DFT results

1T-zirconium disulfide (space group #164), on the r2SCAN+rVV10 structure by r2SCAN with spin-orbit coupling => calculated band gap 1.2 eV; vs measured: band gap 1.82 eV
Zn2P2S6 (zinc phosphorus trisulfide) (space group #12), on the r2SCAN+rVV10 structure by HISS => calculated band gap 3.8 eV; vs measured: optical gap 3.4 eV
AgBiP2Se6 (space group R-3), on the r2SCAN+rVV10 structure by QSGW => calculated band gap 2.5 eV; vs measured: band gap 1.44 eV (single crystal, optical transmission)
wurtzite-derived Zn2PN3 by vdW-DF3-opt2 => calculated band gap 2.6 eV; vs measured: band gap 3.7 eV (powder, diffuse reflectance)
MoI2 (space group Cmce) by PBE (remark: it relaxed far from the starting structure) => calculated band gap 1.7 eV
orthorhombic CsPbBr3 (space group Pnma), on the r2SCAN+rVV10 structure by r2SCAN0 => calculated band gap 3.5 eV
SmPO4 (space group P21/c) by PBE (remark: 4f levels left out) => calculated band gap 5.8 eV
hedenbergite (CaFeSi2O6) by r2SCAN0 => calculated band gap 4.6 eV
zircon-type holmium phosphate by PBE (remark: 4f levels left out) => calculated band gap 5.9 eV
chalcopyrite AgInSe2 (space group I-42d), on the r2SCAN+rVV10 structure by HISS => calculated band gap 1.3 eV; vs measured: band gap 1.2 eV
CrCl3 (chromium(III) chloride) (space group #12), on the r2SCAN+U+rVV10 structure by HSE06 => calculated band gap 3.9 eV; vs measured: optical gap 3.1 eV (monoclinic layered, optical transmission)
cerussite (PbCO3) (space group Pnma) by SCAN => calculated band gap 3.7 eV; vs measured: band gap 4.4 eV
cubic silicon hexaboride by LAK => calculated band gap 0.2 eV; vs measured: SiB6 (Pnnm): band gap 0.5 eV (approximate)
CsGeB3O7 (space group #33), on the r2SCAN structure by an optimally tuned hybrid with spin-orbit coupling => calculated band gap 8.7 eV; vs measured: band gap 5.76 eV
beta-iron selenide (space group #129) by r2SCAN0 => calculated band gap 2.4 eV
Tl3TaS4 (space group #217), on the r2SCAN+rVV10 structure by r2SCAN+DMFT at 600 K with a fixed double counting, paramagnetic => calculated band gap 3.0 eV; vs measured: optical gap 2.6 eV (optical transmittance edge)